Calculated properties

Q: What does DFT-LDA give for ordered MoSe₁.₅Te₀.₅ [P3m1, trigonal] (-0.5% uniaxial strain along [11-20])?
A: The calculated Eg is 0.5 eV.
Experimentally, MoSe1.5Te0.5 (alloy, P63/mmc) has an optical gap of 1.42 eV (1 layer, photoluminescence peak).

Q: What does GGA-PBEsol give for ordered MgS₀.₅Se₀.₅ [R-3m, rhombohedral] (+2.4% biaxial strain in the (11-20) plane, other dimensions held)?
A: The calculated Eg is 1.7 eV.

Q: What does PBE+D4 give for InGaAl₂N₄ [Cm, monoclinic] (+3% uniaxial strain along [001])?
A: The calculated Eg is 1.5 eV.

Q: What does rSCAN give for α-NiS [P6₃/mmc, hexagonal] (-1% biaxial strain in the (0001) plane)?
A: The calculated Eg is 0.0 eV.
When unstrained NiS (hexagonal NiAs-type, low-temperature phase, P63/mmc) is measured, the band gap is 0.15 eV (single crystal, optical reflectivity).

Task: estimate the GW (G0W0@PBE) result for ScCu₂InO₄ [P-3m1, trigonal] (+2% biaxial strain in the (0001) plane).
Answer: calculated Eg 1.8 eV

Task: estimate the GW (G0W0@LDA) result for wurtzite ZnO [P63mc].
Answer: calculated Eg 2.4 eV
Experimentally, it has a band gap of 3.34 eV.

Task: estimate the optB86b-vdW result for fcc La.
Answer: calculated Eg 0.0 eV
In the lab, La (Fm-3m) shows a band gap of 0 eV (fcc, a metal, no gap).

Task: estimate the GGA-PBEsol result for Mg₂CdZnO₄ [Pm, monoclinic] (+1% biaxial strain in the (001) plane).
Answer: calculated Eg 1.2 eV

Q: What does HSE06@PBE give for HfC [P63mc]?
A: The calculated Eg is 1.5 eV.

Q: What does optB88-vdW give for WO₃ [R-3c, rhombohedral] (on the lattice of TeO3)?
A: The calculated Eg is 1.4 eV.
Measurements on unstrained WO3 (P21/c) find a band gap of 2.75 eV (crystalline).

Task: estimate the PBEsol0 result for Zn₃HgSeTe₃ [R3m, rhombohedral].
Answer: calculated Eg 1.3 eV

Q: What does GGA-PBE give for tetragonal ZrO₂ (+2% uniaxial strain along [001], other dimensions held)?
A: The calculated Eg is 4.1 eV.
Experiment gives unstrained ZrO2 (tetragonal, P42/nmc) a band gap of 5.8 eV.